With DFT-LDA, we obtain for BrH4ILi2O2 [Pmm2] (uniaxial [001] strain of +1%, laterally clamped) a static dielectric constant of 12.0. Calculations on BaCoIn3 [Pm-3m] with HSE06 hybrid DFT yield a compression modulus of 59 GPa. Calculations on Hg3I3N [Pm] with HISS+SOC yield a volume of 30.9 Å3/atom. With DFT (PBEsol), we obtain for CaF6Ge [Fm-3m] an electron band mass of 0.70 m₀. Calculations on PtSrZn [P4/nmm] with r2SCAN+rVV10 yield a ΔEf of -0.72 eV/atom. With WC, we obtain for Cu4InSn [F-43m] a calculated bandgap of 0.00 eV. Calculations on Be2P2Ra [I4/mmm] with DFT (PBEsol) yield a volume of 18.2 Å3/atom. With MS2, we obtain for CdZn4S4Se [I-4m2] (remark: doubtful: it includes the strain energy of another functional's geometry) a ΔEf of -0.72 eV/atom. With DFT (PBEsol), we obtain for Mn3O8V2 [P-1] (remark: without LO-TO splitting) a maximum zone-center phonon frequency (no LO-TO splitting) of 810 1/cm. With rSCAN, we obtain for InTe [Fm-3m] a volume of 30.3 Å3/atom. Measurements on it find a volume of 29.22 Å³/atom (diffraction). Calculations on GeO4Rh [Cmmm] (-1% [010] uniaxial strain) with TPSS yield a DOS within ~0.2 eV of EF of 0.466 states/eV per atom. Calculations on Au2GeS4Si [Fmm2] (same cell size and shape as Ag2GeSiS4) with r2SCAN meta-GGA (remark: without LO-TO splitting) yield a maximum zone-center phonon frequency (no LO-TO splitting) of 506 1/cm.